rhombohedral YLuAsBi (space group R3m), (11-20) slab, 6.3 Å film; PBEsol (remark: doubtful: it includes the strain energy of another functional's geometry); surface energy 1.27 J/m2
monoclinic MnPSe3 (space group C2/m); rev-vdW-DF2; volume 22.8 Å³/atom
C49 HfSi2 (space group Cmcm), (001) surface, 7.3 Å film; r2SCAN (remark: doubtful); density of states within about 0.2 eV of the Fermi level 0.328 states/eV per atom
tetragonal FeTe; LDA; density of states within about 0.4 eV of the Fermi level 0.690 states/eV per atom; spin polarisation near the Fermi level 16.00 %; largest spin moment on one atom 2.366 μB; vs experiment: ordered moment 2 μB (for Fe, approximate, slightly off-stoichiometric)
GaI3O9 (space group P63); r2SCAN; density 5.154 g/cm³; mean distance to the nearest neighbour 1.827 Å; lattice constant a 9.126 Å; lattice constant c 5.311 Å; mean distance from Ga to its 6 nearest neighbours 1.974 Å; vs experiment: a = 9.092, c = 5.286 Å (290 K, diffraction)
trigonal NbWS4 (space group P-3m1); GFN1-xTB (tight binding); density of states within about 0.4 eV of the Fermi level 0.490 states/eV per atom
monoclinic Pb5S4Se (space group C2/m), neutral S vacancy (site 1 of 2), 30-atom cell; PBEsol; calculated gap between filled and empty levels 0.185 eV; calculated widest gap near the Fermi level 0.665 eV
orthorhombic In2GaAlSbAs3 (space group Pmm2); LDA; volume 26.2 Å³/atom
orthorhombic CrNiTe2 (space group Imm2), (010) slab, 17.1 Å film; PBEsol; work function 4.48 eV
monoclinic LiYO2 (space group P21/c), (010) slab, 12.2 Å film; PBEsol; surface energy 1.39 J/m2
hcp Ag (space group P63/mmc), (0001) surface, 9.6 Å film; PBE; surface energy 0.71 J/m2; vs experiment: Ag (Fm-3m): mean surface energy 1.14 J/m² (crystal-vapour)
ScIn3AlN5 (space group R3m), neutral N vacancy (site 2 of 5), 30-atom cell, from the pure elements; PBEsol; defect formation energy 1.67 eV
CaMgSi, (010)-cut slab, about 9 Å thick, with Pb for the outermost Mg; PBEsol; mean distance to the nearest neighbour 2.818 Å; height between the outermost atoms 7.460 Å; distance from a replaced site to the nearest atom of the rest of the film 2.824 Å
ThPdSn (space group F-43m), (110) surface, 9.5 Å film; HSE06; calculated smallest direct gap 0.475 eV
Al3GaTeSeS2, atomically thin sheet; HSE06@PBE (remark: doubtful); ionization energy 5.49 eV
MoPt2 (space group Immm); PBE; energy of formation -0.37 eV/atom